DFT results

Experimentally, HfN (Fm-3m) has a formation enthalpy of -88.2 kcal/mol, or -1.91 eV/atom (B1, 298 K). GGA-PBE predicts that rock-salt HfN has a ΔE_f of -1.73 eV atom⁻¹. SevenNet-l3i5 (machine-learned potential) predicts that NbAlO4 (I-4m2) has a ΔE_f of -2.66 eV atom⁻¹. GGA-PBEsol predicts that Cu2Ni2RhCo (Pmm2) has a ΔE_f of 0.10 eV atom⁻¹. Measurements on MnSi (P213) find a formation enthalpy of -60 kJ/mol. DFT-LDA gives MnSi (P63/mmc) (starting prototype: wurtzite) (remark: doubtful) a ΔE_f of 0.37 eV atom⁻¹. In the lab, GeTe (R3m) shows a formation enthalpy of -49.5 kJ/mol (powder, 298 K). MACE-MPA-0 (machine-learned potential) gives GeTe (P63mc) (remark: doubtful: it includes the strain energy of another functional's geometry) a ΔE_f of 0.02 eV atom⁻¹. PET-OMat-S (machine-learned potential) gives Ti2HfCN2 (P-3m1) a ΔE_f of -1.52 eV atom⁻¹. DFT-LDA predicts that Ti2SSe3 (P3m1) has a ΔE_f of -1.24 eV atom⁻¹. vdW-DF-C09 gives Si3C (P3m1) a ΔE_f of 0.29 eV atom⁻¹. MACE-MPA-0 (machine-learned potential) gives Ga2AlN3 (P3m1) (remark: doubtful: it includes the strain energy of another functional's geometry) a ΔE_f of -0.57 eV atom⁻¹. Experimentally, TiAs (P63/mmc) has a formation enthalpy of -149.7 kJ/mol, or -0.7758 eV/atom. GGA-PBE predicts that TiAs (Fm-3m) has a ΔE_f of -0.83 eV atom⁻¹. PET-MAD-S 1.6 (machine-learned potential) gives ZnHg2Mg3Te6 (P3m1) a ΔE_f of -0.70 eV atom⁻¹. revPBE gives NbNa2NO6 (R32) a ΔE_f of -1.30 eV atom⁻¹. GGA-PBE gives InNi6As (P4/mmm) a ΔE_f of -0.14 eV atom⁻¹. GGA-PBEsol predicts that AuNa3I4 (R-3m) (remark: doubtful: it includes the strain energy of another functional's geometry) has a ΔE_f of -1.00 eV atom⁻¹. vdW-DF-C09 predicts that CoCu7 (Pmmm) (remark: doubtful: it includes the strain energy of another functional's geometry) has a ΔE_f of 0.09 eV atom⁻¹. GGA-PBE predicts that rock-salt ScBi (Fm-3m) has a ΔE_f of -0.68 eV atom⁻¹. GGA-PBE gives K2NiF4-type RuBa2O4 (I4/mmm) (remark: doubtful: it includes the strain energy of another functional's geometry) a ΔE_f of -2.00 eV atom⁻¹. GGA-PBEsol predicts that Bi2Ca (Cmcm) has a ΔE_f of -0.59 eV atom⁻¹. GGA-PBEsol predicts that PtCo3Si4 (R3) has a ΔE_f of -0.61 eV atom⁻¹. DFT-LDA gives HfSrO2 (R3m) (remark: doubtful: it includes the strain energy of another functional's geometry) a ΔE_f of -2.68 eV atom⁻¹. PET-MAD-S 1.6 (machine-learned potential) predicts that PbGe11 (P3m1) has a ΔE_f of 0.09 eV atom⁻¹. PBE+D3(BJ) gives InAlNSb (P3m1) a ΔE_f of -0.01 eV atom⁻¹. MACE-MPA-0 (machine-learned potential) gives HfMoCo2Si2 (Pmn21) a ΔE_f of -0.70 eV atom⁻¹. revPBE predicts that Y2CaSe4 (Fd-3m) (remark: doubtful: it includes the strain energy of another functional's geometry) has a ΔE_f of -1.88 eV atom⁻¹. SevenNet-l3i5+D3(BJ) (machine-learned potential) gives Al2ScBiO6 (I-42m) a ΔE_f of -2.67 eV atom⁻¹. MS2 predicts that AgCuCl2 (P-4m2) has a ΔE_f of -0.31 eV atom⁻¹. GGA-PBEsol predicts that Sn2PbSrO6 (P4/mmm) has a ΔE_f of -1.88 eV atom⁻¹. r²SCAN gives Al4As3Sb (Cm) a ΔE_f of -0.51 eV atom⁻¹. MACE-MPA-0 (machine-learned potential) gives NiCoMn2Sb2 (R3m) a ΔE_f of -0.20 eV atom⁻¹. GGA-PBE gives Hf3WSe5Te3 (P3m1) (remark: doubtful: it includes the strain energy of another functional's geometry) a ΔE_f of -0.81 eV atom⁻¹. MACE-MPA-0 (machine-learned potential) gives WMo2CrN4 (P3m1) a ΔE_f of -0.39 eV atom⁻¹. DFT-LDA gives ReBaH9 (P63/mmc) a ΔE_f of -0.55 eV atom⁻¹.